When a neutral Pb interstitial in Pb4CdS5 (Immm) (30-atom cell) is calculated with hybrid DFT (HSE06), the theoretical largest spacing between adjacent energy levels near the Fermi level is 0.597 eV and the theoretical ε(lowest unoccupied) − ε(highest occupied) is 0.597 eV.
When the (001) surface of K2HgSnSe4 (I-42m) (10.4 Å film) is calculated with DFT (PBEsol), the surface energy γ is 0.61 J/m2.
When Co10 Mn8 Ni1 Pd1 (#139) is calculated with DFT (r2SCAN), the magnetic moment is 2.02 μB per atom.
We ran hybrid DFT (HSE06) on MgYAu2Zn2 (P-3m1) and found that its DOS near EF (about ±0.4 eV) is 0.385 states/eV per atom.
When the (001) surface of Cr2Al3 (P4132) (6.5 Å film) is calculated with DFT (PBEsol) (remark: doubtful), the E_vac − EF is 4.36 eV.
We ran hybrid DFT (HSE06) on MgLaCuGa (F-43m) and found that its DOS near EF (about ±0.4 eV) is 0.361 states/eV per atom.
We ran MS-B86bl on a free-standing 2D crystal of As1 Nb1 O4 (#2) (1L) and found that its ionisation energy is 6.41 eV.
We ran TM on Ga_Ni in Ge1 Ni1 Pd1 (#129) (doped with 25% gallium) and found that its DOS near EF (about ±0.4 eV) is 0.541 states/eV per atom.
When Se_S in F5 K1 N2 O2 S1 (#11) (substitution level 1/4) is calculated with GW (G0W0@HSE06), the theoretical largest spacing between adjacent energy levels near the Fermi level is 6.574 eV and the theoretical ε(lowest unoccupied) − ε(highest occupied) is 6.574 eV.
We ran r2SCAN+D3(BJ)+SOC on a (100)-oriented Al1 Ba1 Sn1 Zn2 surface (#107) (thickness t = 6.9 Å) and found that its E_vac − EF is 3.57 eV.
When V_Sr^0 (site 2 of 2) in Rh1 Sr2 Zn1 (#160) (cell size N_atoms = 28) is calculated with DFT (r2SCAN), the average nearest-neighbor outward relaxation at the defect site is -0.015 angstrom and the displacement d_max of the most displaced host atom is 0.152 angstrom.
When Al1 S1 Y3 (#166) is calculated with hybrid DFT (HSE06), the DOS near EF (about ±0.4 eV) is 0.488 states/eV per atom.
When NbPd2Al3 (P4/mmm) is calculated with DFT-LDA (remark: doubtful: it includes the strain energy of another functional's geometry), the heat of formation is -0.70 eV atom⁻¹.
We ran hybrid DFT (HSE06) on B_C in C1 Mg2 Rh6 (#225) (substitution level 1/4) and found that its substitution energy E_sub is -0.84 eV.
We ran DFT (r2SCAN) on V_Ti^0 (next to 2 C and 4 O) in C1 O5 Ti4 (#2) (cell size N_atoms = 30) and found that its average nearest-neighbor outward relaxation at the defect site is 0.119 angstrom and its displacement d_max of the most displaced host atom is 0.247 angstrom.
We ran hybrid DFT (HSE06) on the (010) surface of Fe3Al2 (Fdd2) (6.1 Å film) (remark: doubtful: the cells may differ in a second way, such as a distortion that only some of them made, so their differences needn't come from the stated change) and found that its E_vac − EF is 4.46 eV.
When a (010)-oriented laurionite-type BaHOCl surface (thickness t = 11.9 Å) is calculated with DFT (r2SCAN), the theoretical min. direct gap is 5.157 eV.
We ran HISS on v_V^0 (7-fold site) in O7 V3 (#59) (cell size N_atoms = 40) and found that its theoretical ε(lowest unoccupied) − ε(highest occupied) is 1.877 eV, its net spin magnetic moment per cell is 1 μB and its largest local magnetic moment (spin contribution) is 0.890 μB.
When a neutral Ga vacancy (14-fold site) in Lu5Ga3O (Fmmm) (36-atom cell) is calculated with DFT (PBEsol), the DOS near EF (about ±0.4 eV) is 0.652 states/eV per atom.
We ran HSE12 on a (11-20)-oriented F6 Mg1 Pb1 surface (#148) (thickness t = 8.0 Å) and found that its electron affinity is 5.98 eV.
When MgI2 (P3m1) is calculated with HSEsol, the theoretical energy band gap is 4.42 eV.
We ran DFT-LDA on Hf1 Mn2 P2 (#139) (remark: without LO-TO splitting) and found that its highest phonon wavenumber at q = 0 (without LO–TO splitting) is 471 1/cm.
We ran DFT (r2SCAN) on Cu1 O3 Si1 (#51) (remark: not the ground state) and found that its largest local magnetic moment (spin contribution) is 0.695 μB.
We ran hybrid DFT (HSE06) on Al_Be (site 1 of 2) in Be1 P2 (#15) (substitution level 1/8) (remark: doubtful: it includes the strain energy of another functional's geometry) and found that its substitution energy E_sub is 1.09 eV.
We ran TASK on F6 Fe1 Nb1 (#225) and found that its DOS near EF (about ±0.4 eV) is 0.575 states/eV per atom, its spin polarization around the Fermi energy is -100 % and its largest local magnetic moment (spin contribution) is 3.958 μB.
We ran DFT (PBEsol) on Pt_Ni^0 (site 2 of 3) in Ge4 Ni3 Pt1 Ru3 (#156) (relative to the pure elements, supercell of 33 atoms) and found that its E_form is 0.42 eV.
We ran RS-DDH on orthorhombic perovskite YGaO3 and found that its theoretical largest spacing between adjacent energy levels near the Fermi level is 6.468 eV and its theoretical ε(lowest unoccupied) − ε(highest occupied) is 6.468 eV.
When a (110)-oriented Ag1 La1 Y1 Zn1 surface (#216) (thickness t = 15.5 Å) is calculated with DFT (PBEsol), the E_vac − EF is 3.15 eV.
When a free-standing 2D crystal of Bi2 F12 Mg1 (#2) (1L) is calculated with r2SCAN+D3(BJ), the electron affinity is 7.56 eV.
We ran DFT (PBEsol) on Bi2 O6 S1 (#15) and found that its K0 is 107 GPa.
We ran DFT (r2SCAN) on hcp Co (#194) and found that its DOS near EF (about ±0.4 eV) is 0.834 states/eV per atom, its spin polarization around the Fermi energy is -69.99 % and its largest local magnetic moment (spin contribution) is 1.852 μB. When it is measured, the ordered moment is 1.71 μB (powder, for Co).
When Ba1 Fe2 Ga5 (#12) is calculated with DFT (PBEsol), the DOS near EF (about ±0.4 eV) is 0.820 states/eV per atom, the spin polarization around the Fermi energy is -31.41 % and the largest local magnetic moment (spin contribution) is 1.096 μB.